Simulation summary

Task: estimate the PET-MAD-S 1.6 (machine-learned potential) result for Al2 In1 N1 P2 (P3m1).
Answer: shear modulus (Hill average) 48.73 GPa, Young's modulus (Hill average) 124.7 GPa, elastic constant C11 171.1 GPa, elastic constant C12 57.93 GPa, elastic constant C13 49.18 GPa and elastic constant C33 191.9 GPa

Task: estimate the MS-B86bl result for Co4 Cu1 Fe3 (P4/mmm) (remark: doubtful: it includes the strain energy of another functional's geometry).
Answer: energy of formation -0.08 eV/atom

Task: estimate the PET-OMat-S (machine-learned potential) result for N1 Ta2 Zr1 (P4/nmm).
Answer: energy of formation -0.88 eV/atom

Q: What does DFT (LDA) give for OsRuAl4 (Pmc21) (1 + 1 superlattice) (remark: doubtful: it includes the strain energy of another functional's geometry)?
A: The energy of formation is -0.51 eV/atom.

Task: estimate the DFT-r2SCAN result for Ba1 N3 Sc1 (Pm$\bar{3}$m).
Answer: theoretical band gap 0.00 eV

Q: What does BEEF-vdW give for Co1 La2 Rh1 Sr2 (Amm2) (1 + 1 superlattice)?
A: The volume is 32.7 Å³/atom.

Task: estimate the DFT-PBEsol result for MoRuCo (P63/mmc).
Answer: reflectance at 589 nm 68.05 % and refractive index at 193 nm 0.838

Q: What does B1WC give for Hg4 Mg2 S4 Se1 Te1 (Cm)?
A: The theoretical band gap is 1.12 eV.

Q: What does DFT-r2SCAN give for Cu3 Pt1 (R$\bar{3}$m)?
A: The theoretical band gap is 0.00 eV.
Experimentally, Cu3 Pt1 (disordered fcc (A1), Fm-3m) has a band gap of 0 eV (metallic, no gap).

Q: What does DFT-r2SCAN give for TaCuNiPd (P21/m) (1 + 1 superlattice)?
A: The mean distance from Ni to its 12 nearest neighbours is 2.668 Å and the mean distance from Cu to its 12 nearest neighbours is 2.688 Å.

Q: What does DFT-HSE06 give for Cr8 Hf2 Nb1 Ta1 (P$\bar{4}$m2) (1 + 1 superlattice)?
A: The energy of formation is 0.64 eV/atom.

Task: estimate the DFT-PBEsol result for Co2 Nb1 (Fd$\bar{3}$m).
Answer: volume 12.2 Å³/atom
In experiments on it, the volume is 12.95 Å³/atom (diffraction).